How well do first-principles methods describe Ba4Ga2O7 (P21/c)?

Volume. Calculations give 17.12 Å³/atom with r2SCAN+rVV10, 17.75 Å³/atom with DFT-HSE06 and 17.49 Å³/atom with DFT-r2SCAN. In the lab it is 17.47 Å³/atom (diffraction).